compound & space group & system & experimental value & method & remark & result \\
\hline
Pm-3m MgPd(100) on Fm-3m Al(100) & - & - & - & r2SCAN+rVV10 & - & separation work 3.48 J m⁻²; shortest nearest-neighbour distance across the interface 2.37 Å; work function difference (MgPd minus Al) 0.209 eV \\
Si$_{3}$Ge(112) [diamond structure (110)]/orthorhombic BaTiO$_{3}$(010) interface & - & - & - & r2SCAN+rVV10 & - & separation work 1.69 J m⁻²; shortest nearest-neighbour distance across the interface 1.70 Å; interface dipole 1.59 eV \\
LaZn(100)/Mo$_{2}$N(001) interface & - & - & - & r2SCAN+rVV10 & - & separation work 3.21 J m⁻²; shortest nearest-neighbour distance across the interface 2.20 Å; work function difference (LaZn minus Mo$_{2}$N) 0.360 eV \\
R-3m KDyS2(10-11) on P42/mnm SnO2(100) & - & - & - & r2SCAN+rVV10 & - & separation work 0.766 J m⁻²; shortest nearest-neighbour distance across the interface 2.30 Å; interface dipole -2.06 eV \\
amorphous Er0.5Zn0.5O0.91N0.23 on GaN & - & - & - & DFT-r2SCAN & a learned potential made the glass & insulator density 7.44 g/cc; high-frequency dielectric constant of the insulator 4.39 \\
wurtzite ZnSe & P63mc & - & volume 22.39 Å³/atom (diffraction) & DFT-r2SCAN & - & volume 22.8 Å³ per atom \\
NbC(100)/single-layer α-In$_{2}$Se$_{3}$ (octahedral In down) junction & - & - & - & r2SCAN+rVV10 with HSE06 band edges & the sheet didn't stay whole; this method failed a lab check: a barrier's change between two contacts, against spectra & n-type SBH -0.505 eV; p-type SBH 2.04 eV \\
interface of Ga$_{0.875}$Al$_{0.125}$As with Ga$_{0.1875}$Al$_{0.8125}$As, pseudomorphic on GaAs(001) & - & - & - & HSE06+SOC & - & band offset CBM(Al$_{0.8125}$Ga$_{0.1875}$As) − CBM(Al$_{0.125}$Ga$_{0.875}$As) 0.125 eV; band offset VBM(Al$_{0.125}$Ga$_{0.875}$As) − VBM(Al$_{0.8125}$Ga$_{0.1875}$As) 0.403 eV; calculated E$_{g}$(Ga0.875Al0.125As) 1.44 eV; calculated E$_{g}$(Ga0.1875Al0.8125As) 1.97 eV \\
Fm-3m Rh(111) on P-6m2 MoP(10-10) & - & - & - & r2SCAN+rVV10 & - & separation work 4.59 J m⁻²; shortest nearest-neighbour distance across the interface 2.24 Å; work function difference (Rh minus MoP) -0.186 eV \\
Ni(111)/cubic GaN(111)A interface & - & - & - & r2SCAN+rVV10 & this method failed a lab check: work of separation & separation work 3.47 J m⁻² \\
Al(110)/PbTi$_{3}$O$_{7}$(100) Schottky contact, lattice match 3 & - & - & - & r2SCAN+rVV10 with HSE06 band edges & this method failed a lab check: a barrier's change between two metals on one substrate & n-type SBH 0.532 eV; p-type SBH 2.75 eV \\
F-43m LiZnN(100) on P21/c ZrO2(11-1) & - & - & - & r2SCAN+rVV10 with HSE06 band edges & - & band offset VBM(LiZnN) − VBM(ZrO$_{2}$) 3.52 eV; band offset CBM(LiZnN) − CBM(ZrO$_{2}$) 0.213 eV \\
interface between Co(0001) and MgTiO$_{3}$(0001) & - & - & - & r2SCAN+rVV10 with HSE06 band edges & - & n-type SBH 2.04 eV \\
interface of Cd$_{0.75}$Hg$_{0.25}$S with Cd$_{0.5}$Hg$_{0.5}$S, pseudomorphic on InP(001) & - & - & - & HSE06+SOC & - & band offset CBM(Hg$_{0.5}$Cd$_{0.5}$S) − CBM(Hg$_{0.25}$Cd$_{0.75}$S) -0.270 eV; band offset VBM(Hg$_{0.25}$Cd$_{0.75}$S) − VBM(Hg$_{0.5}$Cd$_{0.5}$S) -0.171 eV; calculated E$_{g}$(Cd0.75Hg0.25S) 1.60 eV; calculated E$_{g}$(Cd0.5Hg0.5S) 1.16 eV \\
interface between TiAl(101) and YF$_{3}$(010) & - & - & - & r2SCAN+rVV10 & - & interlayer distance at the interface 1.56 Å \\
NiSi$_{2}$(111)/BAs(110) interface & - & - & - & r2SCAN+rVV10 & - & shortest nearest-neighbour distance across the interface 2.01 Å; interface dipole -0.353 eV \\
P-4m2 InGaP2(100) [zincblende (110)] on I4/mmm Sr4P2O(001) & - & - & - & r2SCAN+rVV10 & - & separation work 0.819 J m⁻²; shortest nearest-neighbour distance across the interface 2.59 Å; interface dipole 1.51 eV \\
Im-3m Mo(111) on Cmc21 WP2(111) & - & - & - & r2SCAN+rVV10 & - & separation work 3.93 J m⁻²; shortest nearest-neighbour distance across the interface 2.31 Å; work function difference (Mo minus WP$_{2}$) -0.622 eV \\
hexagonal Lu$_{5}$Ge$_{3}$ & P6$_{3}$/mcm, #193 & (10-12) facet & - & DFT-r2SCAN & - & WF 3.64 eV \\
Cu$_{3}$Au(100)/ZrSi(010) interface, lattice match 2 & - & - & - & r2SCAN+rVV10 & - & separation work 3.43 J m⁻²; shortest nearest-neighbour distance across the interface 2.37 Å; work function difference (Cu$_{3}$Au minus ZrSi) -0.0253 eV \\
PdAs$_{2}$(100)/LaOF(001) Schottky contact, lattice match 3 & - & - & - & r2SCAN+rVV10 with HSE06 band edges & this method failed a lab check: a barrier's change between two metals on one substrate & n-type SBH 3.74 eV; p-type SBH 2.66 eV \\
SrSi$_{6}$N$_{8}$(010)/hexagonal CdSe(11-20) & - & - & - & r2SCAN+rVV10 with HSE06 band edges & - & band offset VBM(SrSi$_{6}$N$_{8}$) − VBM(CdSe) -0.180 eV; band offset CBM(SrSi$_{6}$N$_{8}$) − CBM(CdSe) 2.80 eV \\
ZrSiSe(001)/Cu(100) interface & - & - & - & r2SCAN+rVV10 & - & separation work 1.27 J m⁻²; shortest nearest-neighbour distance across the interface 2.48 Å; work function difference (ZrSiSe minus Cu) 0.247 eV \\
interface of SrGe$_{0.25}$Zr$_{0.75}$O$_{3}$ with BiYO$_{3}$, pseudomorphic on LaInO$_{3}$(001) & - & - & - & a dielectric-dependent hybrid+SOC & this method failed a lab check: barrier for electrons & band offset CBM(BiYO$_{3}$) − CBM(SrZr$_{0.75}$Ge$_{0.25}$O$_{3}$) -1.07 eV \\